| Formula | Symmetry | measured | Theory | Bulk elastic modulus [GPa] |
|---|---|---|---|---|
| tetragonal Be5 Pd2 Rh4 | I4/mmm, #139 | - | DFT (r2SCAN) | 213 |
| monoclinic Ga1 Li1 N2 Sr1 | P2_1/c, #14 | - | DFT (r2SCAN) | 94 |
| hexagonal Al1 Be1 O7 Sm3 | P6_3, #173 | - | DFT (r2SCAN) | 127 |
| orthorhombic B1 Mg2 O6 Ta1 | Pnma, #62 | - | DFT (r2SCAN) | 169 |
| trigonal Al1 Mg12 Sc5 | P31m, #157 | - | DFT (r2SCAN) | 46 |
| orthorhombic S1 Sc1 Si1 Y1 | Cmcm, #63 | - | DFT-PBEsol | 105 |
| orthorhombic Ca1 Lu2 O4 | Pnma, #62 | - | DFT (r2SCAN) | 127 |
| rock-salt tin selenide | Fm-3m, #225 | SnSe (alpha-SnSe, GeS type, orthorhombic Pnma): bulk modulus 31.1 GPa (synchrotron powder XRD in DAC) | DFT-PBEsol | 56 |
| monoclinic Cs1 O16 Sc3 Ta2 W2 | P2/c, #13 | - | DFT (r2SCAN) | 120 |
| triclinic La5 Mn4 O24 Sr3 Ta4 | P1, #1 | - | DFT (r2SCAN) | 152 |
| orthorhombic O10 Sr4 Zr3 | Pbca, #61 | - | DFT (r2SCAN) | 144 |
| orthorhombic Hf5 In5 Ru8 | Cmmm, #65 | - | DFT (r2SCAN) | 157 |
| orthorhombic TaB (tantalum monoboride) | Pnma, #62 | TaB (Cmcm): bulk modulus 302 GPa (compression measurement) | DFT (r2SCAN) | 301 |
| trigonal Cs1 Se6 Zr3 | P-31m, #162 | - | DFT (r2SCAN) | 24 |
| trigonal Au2 N3 Ti4 | P-3m1, #164 | - | DFT (r2SCAN) | 207 |
| hexagonal Cu1 Mg2 | P6_222, #180 | - | DFT (r2SCAN) | 61 |